Benchmark for Li2RhGa (F-43m)

Lattice constant a. Experiment gives 6.032 Å (diffraction). Calculations give 6.015 Å with DFT-PBE, 5.917 Å with DFT-PBEsol and 5.937 Å with DFT (r2SCAN).

Volume. Measurements give 13.72 Å³/atom (diffraction). Calculations give 13.04 Å³/atom with HISS, 12.93 Å³/atom with N12, 13.46 Å³/atom with DFT-PBE, 13.11 Å³/atom with DFT (r2SCAN), 13.38 Å³/atom with rev-vdW-DF2, 12.81 Å³/atom with SCAN+rVV10, 12.52 Å³/atom with DFT (LDA), 12.95 Å³/atom with DFT-PBEsol, 12.97 Å³/atom with r2SCAN+rVV10, 12.98 Å³/atom with SCAN, 13.16 Å³/atom with rSCAN, 12.9 Å³/atom with PET-OMAD-S (machine-learned potential), 13.7 Å³/atom with LAK and 13.12 Å³/atom with hybrid DFT (HSE06).